Calculated properties

| Compound | Space group | Case | experiment | Method | Remark | Result |
|---|---|---|---|---|---|---|
| rhombohedral Cd3 Se7 Zn4 | R3m | (0001) in-plane biaxial strain of +1% | - | HSE06 | - | lattice parameter along the a axis 4.197 Å; lattice parameter c 71.36 Å; crystal density 5.269 g/cm3; nearest-neighbor distance averaged over all atoms 2.521 Å; d_min(Cd–first shell) 2.620 Å; distance from cadmium to the furthest atom in its first coordination sphere 2.652 Å |
| hexagonal tripotassium phosphide | P6_3/mmc | ε_biax = +3.6% in the (0001) plane, all other strains zero | - | LDA | doubtful: the gap is so narrow that the bands may be crossed or inverted | computed lowest direct bandgap 0.091 eV |
| trigonal ordered PbHg0.5Zn1.5Te3 | P3m1 | - | - | PBEsol | - | atomic volume 33.8 Å³ per atom |
| cubic ordered Sr0.75Ba0.25S | Pm-3m | - | - | SevenNet-l3i5+D3(BJ) (machine-learned potential) | - | lowest optical phonon frequency at Γ (imaginary shown as negative) 62.12 1/cm |
| rhombohedral LaFeO3 | R-3c | +2.4% biaxial strain in the (0001) plane, other dimensions held | unstrained LaFeO3 (orthorhombic perovskite, Pnma): saturation moment per atom = 0.0088 μB (single crystal, in a saturating field, weak ferromagnetic moment of canted antiferromagnet, bulk) | PBEsol | - | net magnetization 0.64 μB/atom |
| orthorhombic B4 N1 P3 | Imm2 | (010) in-plane biaxial strain of +1% | - | rVV10 | - | computed electronic band gap 0.42 eV |
| AgAlTe2 | Pmn21 | -0.8% biaxial strain in the (100) plane | unstrained AgAlTe2 (I-42d): band gap = 2.35 eV | HSE06 | - | computed lowest direct bandgap 0.794 eV; energy relative to the unstrained structure 0.883 meV per atom; mean in-plane stress σ∥ (positive = tensile) -0.556 GPa |
| monoclinic ordered Hg0.25Zn0.75S | Cm | - | - | Stillinger-Weber (force field) | - | lowest optical phonon frequency at Γ (imaginary shown as negative) 69.51 1/cm |
| tetragonal Pd1 Ta1 | P4/nmm | (001) in-plane biaxial strain of -3% | - | r2SCAN | without LO-TO splitting | maximum zone-center phonon frequency (no LO-TO splitting) 209 1/cm |
| PdAl2 | P-62m | - | - | r2SCAN | without LO-TO splitting | maximum zone-center phonon frequency (no LO-TO splitting) 365 1/cm |
| tetragonal Ge1 W3 | P4/mmm | - | - | optPBE-vdW | - | ΔHf 0.39 eV per atom |
| hexagonal Cl1 F2 Na1 | P6_3/mmc | - | - | r2SCAN | without LO-TO splitting | maximum zone-center phonon frequency (no LO-TO splitting) 604 1/cm |
| V2In | I4/mmm | - | - | TM | - | density of states N(E) averaged over approximately EF ± 0.2 eV 0.734 states/eV per atom; ⟨vF⟩ 3.342 10⁵ m/s |
| Y2ZrZn3 | C2/m | - | - | WC | - | density of states N(E) averaged over approximately EF ± 0.4 eV 0.932 states/eV per atom |
| tetragonal C6 Si5 Sn1 | P-4m2 | - | - | PET-OMat-S (machine-learned potential) | - | lowest optical phonon frequency at Γ (imaginary shown as negative) 125.2 1/cm; κl,avg (300 K) 133.0 W m-1 K-1; κ_lat ⊥ c at 300 K 170.0 W m-1 K-1; κph ∥ c at 300 K 59.08 W m-1 K-1; mean phonon thermal conductivity κph at 300 K, excluding phonon-isotope scattering 165.0 W m-1 K-1 |
| TiTa4 | R-3m | -2.4% biaxial strain in the (0001) plane | - | r2SCAN | - | atomic volume 17.4 Å³ per atom |
| trigonal ordered SnSSe0.5Te0.5 | P3m1 | - | - | r2SCAN+rVV10 | - | lowest optical phonon frequency at Γ (imaginary shown as negative) 22.82 1/cm |
| orthorhombic Pd1 Zn3 | Cmcm | - | - | PBEsol | - | ΔHf -0.31 eV per atom |
| monoclinic Al1 In1 N5 Sc2 Y1 | Cm | - | - | PET-OMAD-S+D3(BJ) (machine-learned potential) | - | atomic volume 11.3 Å³ per atom |
| tetragonal Ru1 Si3 Sr1 | I4mm | - | - | PBEsol+DMFT | - | largest long-lived d-shell local moment in the paramagnetic state 0.077 Bohr magnetons; instantaneous d-shell moment (maximum over sites) 1.386 Bohr magnetons; mass enhancement factor 1.054 |
| CaTi2Ir2 | I4/mmm | at 5 GPa | - | SevenNet-l3i5 (machine-learned potential) | - | atomic volume 19.0 Å³ per atom |
| trigonal Pt3 Se2 Te6 V1 | P3m1 | - | - | rVV10 | without LO-TO splitting | maximum zone-center phonon frequency (no LO-TO splitting) 251 1/cm |
| hexagonal Ag1 Li1 Lu1 | P-62m | - | - | HSE06 | - | ΔHf -0.17 eV per atom |
| cubic Au1 Fr2 I6 Mo1 | Fm-3m | - | - | HSE06 | - | atomic volume 40.4 Å³ per atom |
| ScYInGa | P4mm | on the lattice of LaYInGa | - | HISS+SOC | - | computed electronic band gap 0.00 eV |
| YCoH6 | R-3m | - | - | GAM | - | atomic volume 7.6 Å³ per atom |
| tetragonal Au2 Cu1 Sc2 Zn1 | I4/mmm | - | - | PBEsol | - | ΔHf -0.59 eV per atom |
| Li2AgIrCl6 | P-3m1 | - | - | SCAN | - | effective mass of electrons 1.28 m0 |
| tetragonal As1 Nb1 Zr1 | I4/mmm | (001) in-plane biaxial strain of +0.8% | - | PET-OMAD-S (machine-learned potential) | - | atomic volume 18.1 Å³ per atom |
| rhombohedral Al1 B2 Ba1 Ga1 O7 | R3 | - | - | r2SCAN | - | maximum phonon frequency at Γ (simulation cell) 1299 1/cm |
| Pt2CuGa2 | P-3m1 | - | - | PET-OMat-S (machine-learned potential) | - | bulk modulus K 136 GPa |
| cubic C1 Sc3 Zn1 | Pm-3m | - | - | LDA | - | atomic volume 17.2 Å³ per atom |